KGeI₃ (potassium germanium iodide) [R3m] by PET-MAD-S 1.6 (machine-learned potential) => volume per atom 44.0 A^3/atom
KAg2NbS4 [I-42m] by MACE-MPA-0 (machine-learned potential) => volume per atom 26.6 A^3/atom
SnSi₇ (tin silicide) [P4̄3m] by PET-OMat-S (machine-learned potential) => volume per atom 22.0 A^3/atom
orthorhombic tridymite (silica) [C222₁] by non-SCC DFTB (tight binding) => volume per atom 13.9 A^3/atom [observed: volume 15.08 Å³/atom (diffraction)]
KLaZrSnO6 [I4/mmm] by SevenNet-0 (machine-learned potential) => volume per atom 14.2 A^3/atom
cubic gallium antimonide by PET-OMat-S (machine-learned potential) => volume per atom 30.0 A^3/atom
SbGaSe₂Te [R3m] by PBE+D3(BJ) => volume per atom 25.1 A^3/atom
Cd₂SeS [P4̄m2] by PBE+D4 => volume per atom 27.2 A^3/atom
InGaPAs [R3m] by PW91 => volume per atom 25.6 A^3/atom
Ti2GeSi3 [P2/c] by PET-OMAD-S (machine-learned potential) => volume per atom 14.2 A^3/atom
Sn₂SiGeO₈ [P1] by SevenNet-0 (machine-learned potential) => volume per atom 18.8 A^3/atom
γ-titanium aluminide [P4/mmm] by EAM (force field) => volume per atom 16.7 A^3/atom
NaLaS₂ (sodium lanthanum sulfide) [I4₁/amd] by GGA-PBEsol => volume per atom 24.8 A^3/atom
ScAlN₂ (scandium aluminum nitride) [P4/mmm] by GGA-PBE => volume per atom 10.2 A^3/atom
intermetallic BaPb [P2₁/m] by GGA-PBEsol => volume per atom 40.0 A^3/atom
C54-titanium disilicide by GGA-PBEsol => volume per atom 13.8 A^3/atom [observed: volume 14.14 Å³/atom (diffraction)]
K (potassium) [Fm3̄m] by MACE-MPA-0 (machine-learned potential) => volume per atom 77.3 A^3/atom [observed: K (Im-3m): volume 75.62 Å³/atom (diffraction)]
MoSi2-type FeAl2 [I4/mmm] by MEAM (force field) => volume per atom 13.8 A^3/atom
Li₄CuAg₃S₄ (lithium copper silver sulfide) [I4̄2m] by r²SCAN => volume per atom 17.1 A^3/atom
Ca₂ZnCoSi₄O₁₂ [C2] by PET-OMat-S (machine-learned potential) => volume per atom 11.5 A^3/atom
In₃GaSb₄ (indium gallium antimonide) [P4̄3m] by PET-MAD-S 1.6 (machine-learned potential) => volume per atom 33.4 A^3/atom
SrCa [Pmma] by LDA => volume per atom 42.0 A^3/atom
Co2GeS2Se [P21] by MACE-MPA-0 (machine-learned potential) => volume per atom 14.8 A^3/atom
NbV₂SnO₈ (niobium vanadium tin oxide) [Immm] by r²SCAN => volume per atom 11.0 A^3/atom